DFT results

1. C2NbY [R-3m]: DFT-PBEsol formation energy -0.51 eV/atom
2. Sr3Ca3Au2ZnHg [Amm2], -2.4% biaxial strain in the (001) plane: DFT-PBEsol volume 29.3 Å³/atom
3. In4As3P [P-43m]: DFT (r2SCAN) volume 27.6 Å³/atom
4. PtS4Se2Sn2 [P-3m1]: r2SCAN+rVV10 (remark: doubtful: it includes the strain energy of another functional's geometry) formation energy -0.48 eV/atom
5. Hf2TiNbSi4 [Pmmm]: DFT-PBE density of states within about 0.2 eV of the Fermi level 0.572 states/eV per atom
6. BaKNbO6Pb [F-43m]: MACE-MPA-0 (machine-learned potential) volume 15.0 Å³/atom
7. MgPb4Se3Te2 [Cm], sheared by +1.5% between the [100] and [010] axes: GFN1-xTB (tight binding) energy relative to the unstrained cell -4.278 meV/atom, shear stress -0.048 GPa
8. CrGe2Zn2 [Imm2]: BLYP (remark: doubtful: it relaxed to a cell whose proportions differ from the given one's by over 8%) volume 19.8 Å³/atom
9. Mg2ZnO3 [Immm], -1.6% biaxial strain in the (010) plane: DFT-PBEsol lattice constant a 2.948 Å, lattice constant b 4.285 Å, lattice constant c 8.826 Å, density 4.824 g/cm³, mean distance to the nearest neighbour 2.075 Å, shortest distance from Zn to its first shell of neighbours 2.108 Å
10. Sn2Mo2N5F5 [Pm], +1.5% shear strain between [001] and [010]: DFT-PBEsol (remark: doubtful: the cells may differ in a second way, such as a distortion that only some of them made, so their differences needn't come from the stated change) energy relative to the unstrained cell -19.99 meV/atom, shear stress 0.275 GPa
11. TlSe-type InS2Tl [I4/mcm], sheared by +1.5% between the [001] and [100] axes: GW (G0W0 from PBEsol) calculated band gap 1.63 eV; vs experiment: unstrained InS2Tl (layered, C2/c): band gap = 2.28 eV (fundamental absorption edge)
12. MgZn4S5 [R3m], +3% biaxial strain in the (0001) plane: PBE+D3(BJ) hole mass (harmonic mean over directions) 0.480 m_e
13. PtSb2Zn [P-3m1]: SevenNet-0 (machine-learned potential) elastic constant C44 10.45 GPa, Poisson's ratio (Hill average) 0.414, longitudinal speed of sound in a polycrystal 2.975 km/s, transverse speed of sound in a polycrystal 1.140 km/s, elastic Debye temperature 136.8 K
14. GaInO3 [R-3], ε_biax = +2% in the (0001) plane: r2SCAN+rVV10 volume 11.3 Å³/atom; vs experiment: unstrained GaInO3 (P63/mmc): volume = 11.42 Å³/atom (diffraction)
15. Ni [Fm-3m]: rSCAN volume 10.5 Å³/atom; vs experiment: volume = 10.94 Å³/atom (diffraction)
16. Na2SrGeI6 [P4/mmm], at 1.5 GPa: DFT-PBE volume 43.9 Å³/atom
17. SnGe2O6 [C2/c], +0.5% biaxial strain in the (001) plane: rigid-ion Morse (force field) energy relative to the unstrained cell 0.441 meV/atom, mean in-plane stress, positive in tension 1.014 GPa
18. MgO2Zn [Ima2]: rigid-ion Morse (force field) energy relative to the P-4m2 order 0.396 meV/atom
19. SeSn2Te [Cm], uniaxially strained by -1.5% along [001]: DFT-PBEsol longest distance from Te to its first shell of neighbours 3.216 Å, mean transverse strain 0.483 %
20. Nb2O4Se [C2/m], under 6 GPa: WC density of states within about 0.2 eV of the Fermi level 0.384 states/eV per atom
21. Cd7Se2Te5 [R3m]: DFT (r2SCAN) formation energy -0.60 eV/atom
22. MoTe4W, nanosheet, in-plane strain: +1.2%, biaxial: DFT-PBE ionization energy 4.86 eV
23. Fe2NiPt [P2/m]: DFT-PBE density of states within about 0.2 eV of the Fermi level 0.882 states/eV per atom, mean Fermi velocity 3.109 10⁵ m/s, spin polarisation near the Fermi level -57.91 %, largest spin moment on one atom 2.845 μB
24. AlGa2P3 [I-4m2]: DFT-PBE density 3.442 g/cm³, mean distance to the nearest neighbour 2.382 Å